DFT results

According to PET-MAD-S 1.6 (machine-learned potential), FrLiPo (P4/nmm, no. 129) (remark: without LO-TO splitting) has a top zone-centre optical mode of 292 cm-1.
According to r2SCAN, barium rhodium bismuth nitride (Ba2RhBiN) (P4/mmm, no. 123) has an a of 6.137 Å and a cell parameter along the c axis of 3.739 Å.
According to r²SCAN+SOC, rhodium-site palladium in intermetallic BaRhPt2Ga4 (R-3m, no. 166) (1 out of 4) has a substitutional energy of 0.14 eV.
At the r²SCAN+rVV10 level, GeBi4STe6 (P-3m1, no. 164) shows an a of 4.303 Å and a cell parameter along the c axis of 24.09 Å.
At the HSE06 level, gallium aluminum nitride (GaAl2N3) (C2/m, no. 12) shows a smallest interatomic separation of 2.010 Å.
At the HSE06 level, LuH2O2Cl (P21/m) shows a cell volume per atom of 11.7 A^3/atom. Measurements on LuH2O2Cl (P21/m) find a volume of 11.46 Å³/atom (140 K, diffraction).
At the r2SCAN level, intermetallic Ti3CoZn2 (P4/mmm, no. 123) shows an a of 3.045 Å, a cell parameter along the c axis of 9.334 Å, a ρ of 6.393 g cm⁻³, a mean NN distance of 2.637 Å and a smallest interatomic separation of 2.575 Å.
At the HSE06 level, oxygen-site fluorine (next to 2 Hf and 1 Nb) in hafnium niobium oxide (HfNbO4) (P-42_1m, no. 113) (1 out of 16) (remark: doubtful: the run may have ended in a false, metastable or unconverged electronic or spin state) shows a N(E) within ~0.4 eV of EF of 0.157 states/eV per atom.
According to HSE06, a neutral copper antisite on the tin site (site 1 of 2) in intermetallic Ag2Cu3NiSn2 (Pmm2, no. 25) (cell size N_atoms = 32) has a N(E) within ~0.4 eV of EF of 0.284 states/eV per atom.
According to r2SCAN, platinum-site bismuth in potassium barium platinum oxide (K2BaPtO4) (I-4m2, no. 119) (1 out of 4) has an a of 6.335 Å, a cell parameter along the c axis of 7.086 Å, an average distance from the dopant site to its 4 nearest neighbors of 2.121 Å and a relative variation of the volume per atom of 2.398 %.
At the r²SCAN+SOC level, ruthenium-site copper in intermetallic W2RuNi (P4/mmm, no. 123) (1 out of 8) shows a substitutional energy of 0.96 eV.
At the optB88-vdW level, a neutral iodine monovacancy in CoTeI (Pmmn, no. 59) (cell size N_atoms = 24) shows a N(E) within ~0.4 eV of EF of 0.572 states/eV per atom.
At the r2SCAN level, arsenic-site germanium in CdSnPAs (I2_12_12_1, no. 24) (1 out of 10) shows an a of 5.998 Å, a lattice parameter b of 6.057 Å, a cell parameter along the c axis of 11.83 Å, an average distance from the dopant site to its 4 nearest neighbors of 2.604 Å and a relative variation of the volume per atom of -0.005 %.
At the PBEsol level, chalcopyrite silver aluminium sulfide shows an a of 5.627 Å, a cell parameter along the c axis of 10.45 Å, a ρ of 3.996 g cm⁻³, a mean NN distance of 2.324 Å and an avg. distance from S to its 4 NNs of 2.386 Å. In the lab, it shows a = 5.7 Å (chalcopyrite, 300 K) and a density of 3.94 g/cm³ (chalcopyrite).
According to HSE06, hafnium-site scandium in hafnium nickel aluminum antimonide (Hf2Ni2AlSb) (Fdd2, no. 43) (1 out of 8) (remark: doubtful: the k-mesh, or the interpolation on it, may be too coarse) has a calculated maximum bandgap in the neighbourhood of the Fermi energy of 0.521 eV.
At the PBEsol level, Ga substituting for In (site 3 of 3) in In3N2P (Cmc21) (1 in 12) shows an a of 3.683 Å, a lattice parameter b of 19.38 Å, a cell parameter along the c axis of 6.033 Å, an average distance from the dopant site to its 2 nearest neighbors of 2.000 Å and a relative variation of the volume per atom of -2.191 %.